Task: estimate the DFT (PBE) result for Fe3Ni2 (space group P4/mmm) (-2.4% biaxial strain in the (001) plane).
Answer: computed band-gap energy 0.00 eV

Task: estimate the DFT (PBE) result for Fe₂Sr₂OS₂F₂ (space group No. 139) (uniaxially strained by +2% along [100], zero transverse strain).
Answer: computed band-gap energy 0.00 eV

Task: estimate the rSCAN result for Ga6Al2P7As (space group P3m1) (+1.5% biaxial strain in the (0001) plane).
Answer: computed band-gap energy 1.49 eV

Q: What does DFT (PBEsol) give for BaHfNi4Al6 (space group P6/mmm) (-2% uniaxial strain along [1-100])?
A: The computed band-gap energy is 0.00 eV.

Task: estimate the HSE06@PBE result for elpasolite Cs2LiYCl6 (space group Fm-3m) (-2.4% uniaxial strain along [001], other dimensions held).
Answer: computed band-gap energy 6.51 eV
In experiments on unstrained Cs2LiYCl6 (Fm-3m), the band gap is 7.5 eV (estimate from optical spectroscopy).

Q: What does HSE06 hybrid DFT give for RuMoSr₂Ba₂O₈ (space group No. 38)?
A: The computed band-gap energy is 0.83 eV.

Task: estimate the HSE06+D3(BJ)-ATM result for wurtzite magnesium oxide.
Answer: computed band-gap energy 5.09 eV
Experimentally, MgO (NaCl type, Fm-3m) has a band gap of 8.0 eV.

Task: estimate the HSE06 hybrid DFT result for lithium metaplumbate (space group No. 15).
Answer: computed band-gap energy 2.37 eV

Q: What does HSE06 hybrid DFT give for ordered Hf₀.₅Ti₀.₅S₂ (space group No. 115)?
A: The computed band-gap energy is 1.04 eV.

Task: estimate the DFT (PBE) result for hafnium niobium nitride (Hf₅Nb₃N₈) (space group No. 10) (uniaxially strained by -1.5% along [100], zero transverse strain).
Answer: computed band-gap energy 0.00 eV

Task: estimate the HSE06@PBE result for cesium mercury telluride (Cs₂HgTe₂) (space group No. 55).
Answer: computed band-gap energy 2.56 eV

Q: What does DFT (PBE) give for ordered Al₀.₅Ga₁.₅O₃ (space group No. 6)?
A: The computed band-gap energy is 2.33 eV.
When Al0.5Ga1.5O3 (alloy, monoclinic beta, C2/m) is measured, the band gap is 5.15 eV (film, XPS energy loss onset).